Calculated properties

HISS gives gold difluoride (AuF₂) [Cmce] a calculated VBM–CBM gap of 0.0 eV.

HSE06 gives Ca3Hf3Sb2P4 [P-1] a calculated VBM–CBM gap of 0.0 eV.

r2SCAN50 gives ordered Si₀.₂₅Ge₀.₇₅O₂ [P4̄] (+2.4% (001) biaxial strain) a calculated VBM–CBM gap of 10.1 eV.

As measured, SiO2 (phase not stated) has a band gap of 9.0 eV (300 K). HISS gives orthorhombic tridymite (silicon dioxide) [C222₁] a calculated VBM–CBM gap of 8.4 eV.

B3LYP gives ZnAu₂SiS₄ [Pmn2₁] a calculated VBM–CBM gap of 2.8 eV.

HSE06 predicts that Pb₂TeBr₂ [R3̄m] has a calculated VBM–CBM gap of 2.2 eV.

r2SCAN0 gives Sn₃Cd₂HgTe₆ [P3m1] a calculated VBM–CBM gap of 1.4 eV.

HSE06 predicts that Co2PtNiAl2 [P-4m2] has a calculated VBM–CBM gap of 0.0 eV.

HSE06 gives In₃GaAlN₅ [R3m] (-1.5% (101̄0) biaxial strain) a calculated VBM–CBM gap of 1.3 eV.

r2SCANh gives RbKPdBr4 [Pmmm] (+2.25% shear strain between [001] and [100]) a calculated VBM–CBM gap of 2.3 eV.

HSE06 predicts that Pt5Al [P-62m] has a calculated VBM–CBM gap of 0.0 eV.

r2SCAN predicts that Hf2Bi [I4/mmm] has a calculated VBM–CBM gap of 0.0 eV.

PBE0 predicts that BeZnTe₂ [P4̄m2] has a calculated VBM–CBM gap of 3.2 eV.

HSE06 predicts that Be4CdTe5 [I-4m2] (-1.6% uniaxial strain along [001]) has a calculated VBM–CBM gap of 2.4 eV.

MS-PBEl gives Nb3SeTe8 [C2/m] a calculated VBM–CBM gap of 0.0 eV.

PBEsol+DMFT predicts that Ru₂Si [Fm3̄m] has a calculated VBM–CBM gap of 0.0 eV.

HSE06 predicts that Mo₇Ir [Pm3̄] (using the Ta₇Ir cell parameters) has a calculated VBM–CBM gap of 0.0 eV.

GW (G0W0@PBEsol) predicts that Cs₂Bi₂O₅ [P1] has a calculated VBM–CBM gap of 2.9 eV.

PBEsol gives Li₂AuIn [F4̄3m] a calculated VBM–CBM gap of 0.0 eV.

PBEsol+DMFT predicts that Ti₂FeAl₃ [R3̄m] has a calculated VBM–CBM gap of 0.0 eV.

HISS gives Mo2Si3C5 [R3m] (+2% biaxial strain in the (0001) plane) a calculated VBM–CBM gap of 0.0 eV.

HSE06 predicts that Ru₃As₇P₅ [P1] has a calculated VBM–CBM gap of 1.5 eV.

In experiments on Lu2O2S (P-3m1), the optical gap is 4.48 eV (at an unstated temperature, by diffuse reflectance, on a powder). HSE06 predicts that lutetium oxysulfide (Lu₂O₂S) [P3̄m1] (using the Sc₂O₂S cell parameters) has a calculated VBM–CBM gap of 4.4 eV.

r2SCAN-L gives Ag2PbSe2O8 [R-3m] a calculated VBM–CBM gap of 2.1 eV.